Calculated properties

Compound  Symmetry  System  Functional  Remark  Result  measured
Mg3P2O8  Cmce  +1% biaxial strain in the (001) plane  DFT (PBEsol)  -  ΔE vs. the undeformed cell 1.159 meV per atom; mean in-plane stress (negative in compression) 2.206 GPa  -
Ge4SiC  P3m1  at 15 GPa  DFT (PBEsol)  -  volume per atom 15.8 Å3/atom  -
rhombohedral Ti3Cr2  R-3m  -  DFT (PBEsol)  -  calculated band gap 0.00 eV  -
C3H5AuFAs  P21/m  -  r2SCAN+D3(BJ)  -  mean radius of the first coordination shell around the arsenic site 1.875 Å  -
triclinic C23H11F5Se2S2  P-1  -  r2SCAN+D3(BJ)  -  hole conductivity effective mass (directional harmonic mean) 4.527 m_e; G_Hill 4.42 GPa; isotropic Young's modulus in the Voigt–Reuss–Hill (VRH) scheme 11.58 GPa; ν (Hill average) 0.310  -
monoclinic ordered AgAl0.5Ga0.5Te2  Pc  -  PET-OMat-S (machine-learned potential)  -  wavenumber of the lowest-lying optical phonon at the Brillouin zone centre (negative if imaginary) 27.56 cm-1  -
cubic Sr2UCdO6  Fm-3m  -  MACE-MPA-0 (machine-learned potential)  -  volume per atom 16.1 Å3/atom  -
trigonal V3Mo2Cr4  P-3m1  +4.5% shear deformation between [1-100] and [11-20]  r2SCAN+rVV10  -  calculated band gap 0.00 eV  -
monoclinic C6H2I4  P21/c  -  MS-B86bl  doubtful: it includes the strain energy of another functional's geometry  ΔE_f 0.24 eV/atom  -
tetragonal Ti2VIr2CoAl2  I-4  -  BEEF-vdW  doubtful: it includes the strain energy of another functional's geometry  energy measured from that of the P-4m2 ordering with an unlike-pair fraction of 100% 68.15 meV per atom  -
theta-Al2O3  C2/m  +1.12% shear strain between [100] and [010]  DD-r2SCANH  -  calculated min. direct gap 8.766 eV  unstrained Al2O3 (hR10, R-3c): band gap 8.7 eV (ceramic, >99% purity)
hexagonal Pt2In  P63/mmc  under biaxial strain of +2% in the (0001) plane, other dimensions fixed  r2SCAN meta-GGA  -  DOS within ~0.2 eV of E_F 0.319 states/eV per atom; ΔE vs. the undeformed cell 19.14 meV per atom; mean in-plane stress (negative in compression) 8.510 GPa  -
PbSnSTe  I-4m2  -  r2SCAN+rVV10  -  ΔE_f -0.44 eV/atom  -
orthorhombic HfNb2Pd15Si3  Cmmm  -1.6% [010] uniaxial strain  DFT (PBEsol)  -  volume per atom 15.0 Å3/atom  -
ZrPt3S8  P-3m1  -  r2SCAN+D3(BJ)  -  volume per atom 19.4 Å3/atom  -
monoclinic Ti2ZrSnS8  P2/m  using the Hf2ZrSnS8 cell parameters  r2SCAN+rVV10  -  average nearest-neighbour interatomic distance 2.484 Å; mean Ti-site bond distance (CN = 6) 2.476 Å  -
triclinic C7H11NO5  P-1  +2% [010] uniaxial strain  r2SCAN+D3(BJ)  -  a-axis lattice constant 6.594 Å; cell parameter along the b axis 7.140 Å; lattice parameter c 9.664 Å; density 1.514 g/cm³; average nearest-neighbour interatomic distance 1.093 Å; shortest center-to-vertex distance in the C coordination polyhedron 1.079 Å  -
monoclinic Pb3Sn2CdTe6  C2/m  -  r2SCAN meta-GGA  -  calculated band gap 0.21 eV  -
monoclinic C2H9N4O4P  Cc  -  HSE06+D3  -  calculated min. direct gap 6.595 eV  -
rhombohedral MnPt3O8  R-3m  -  BEEF-vdW  -  volume per atom 12.9 Å3/atom  -
Ti3Ag  Pm-3m  -  EAM (force field)  -  volume per atom 18.0 Å3/atom  Ti3Ag (P4/mmm): volume 17.31 Å³/atom (diffraction)
cubic MgZr3N4  Pm-3m  -  DFT (PBEsol)  -  DOS within ~0.2 eV of E_F 0.173 states/eV per atom; G_Hill 173.5 GPa; isotropic Young's modulus in the Voigt–Reuss–Hill (VRH) scheme 421.7 GPa; elastic modulus C11 511.9 GPa; elastic modulus C12 114.5 GPa; elastic modulus C44 158.4 GPa  -
orthorhombic Ru2Co3PtAl2  Pmmm  -  DFT (PBEsol)  doubtful: it relaxed to a cell whose proportions differ from the given one's by over 8%  volume per atom 12.3 Å3/atom  -
trigonal RbNiO6I  P312  P = 6 GPa  r2SCAN meta-GGA  doubtful: two programs disagree under PBEsol  CBM effective mass 2.71 m_e  -